Computed values

## Cu$_{2}$In$_{3}$Sn (No. 38)
DFT-PBEsol results
V/N: 20.3 Å^3/atom

## GaAlNSb (No. 160), at 8 GPa
PBE+D3(BJ) results
V/N: 16.2 Å^3/atom

## Li$_{3}$LaBi$_{2}$ (No. 164), -1% biaxial strain in the (0001) plane
PET-OMat-S (machine-learned potential) results
V/N: 24.3 Å^3/atom
experiment: unstrained Li3LaBi2 (P-3m1): volume 24.06 Å³/atom (200 K, diffraction)

## VHfTa$_{2}$Si$_{2}$ (No. 38), at 6 GPa
PET-OMat-S (machine-learned potential) results
V/N: 15.8 Å^3/atom